Simulation summary

SrCa$_2$F$_6$, (110)-oriented slab, t$_{film}$ ≈ 10 Å, surface ∥ parent {111}_cubic, outermost F → Cl / GGA-PBE / E$_{vac}$ − E$_{VBM}$: 8.52 eV
ordered In0.25Ga0.25Al0.5N (11-20) in P3m1, #156, 4.9 Å film / GGA-PBE / conduction band minimum below the vacuum level: 4.30 eV
ZrSeTe in No. 156 / GGA-PBE / N(E) within ~0.2 eV of E$_F$: 0.249 states/eV per atom / mean Fermi speed: 4.216 10⁵ m/s
Cu$_2$STe in No. 99 / LDA / V/N: 17.9 Å³/atom
MgCd$_3$Cu$_8$ in No. 115 / r²SCAN / formation energy: -0.04 eV atom⁻¹
Fe2Pt8Co5Ni in I-42m / LDA / net magnetic moment μ: 1.08 μB per atom
W$_2$MoSi$_6$(001) surface in No. 21, 13.3 Å slab / WC (remark: doubtful: it includes the strain energy of another functional's geometry) / surface formation energy: 2.18 J m-2
Cu$_2$GaAlO$_4$ in No. 187, Cd atom occupying an Al lattice site, Cd doping level: 16.7% / GGA-PBE / unit-cell edge length a: 2.999 angstrom / lattice constant c: 22.99 angstrom / average distance from the dopant site to its 6 nearest neighbors: 2.265 angstrom / relative change in volume per atom: 3.186 %
gamma-gallium selenide in No. 160, ultrathin sheet, 1-layer slab / LDA / E$_{vac}$ − E$_{VBM}$: 6.04 eV; vs lab value: GaSe (P-6m2): ionisation energy = 5.4 eV (ultraviolet photoemission in ultrahigh vacuum)
HfSnO$_4$(100) surface in No. 65, 6.8 Å slab / PW91 (remark: doubtful: it includes the strain energy of another functional's geometry) / surface formation energy: 0.74 J m-2
greenockite (cadmium sulfide) / GGA-PBE / unit-cell edge length a: 4.196 angstrom / lattice constant c: 6.829 angstrom / mass per unit volume: 4.607 g/cm3 / mean distance to the closest neighbouring atom: 2.565 angstrom / shortest nearest-neighbor distance: 2.565 angstrom; vs lab value: a = 5.83 Å, density = 4.82 g/cm³ (hexagonal, 298 K)
TiPdSi$_2$(010) surface in No. 26, 9.5 Å slab / WC / N(E) within ~0.2 eV of E$_F$: 0.556 states/eV per atom
K2WBrCl5 in I4mm / r²SCAN (remark: doubtful) / N(E) within ~0.4 eV of E$_F$: 0.753 states/eV per atom
Pb$_2$SSe in No. 166 / GGA-PBE / computed lowest direct bandgap: 0.468 eV; vs lab value: PbS0.5Se0.5 (alloy, Fm-3m): band gap = 0.33 eV (300 K)
PdSeS in No. 14 / rev-vdW-DF2 / unit-cell edge length a: 5.754 angstrom / b lattice parameter: 7.414 angstrom / lattice constant c: 5.679 angstrom
In$_8$AlGaAs$_{10}$ in No. 6 / GGA-PBEsol / V/N: 27.2 Å³/atom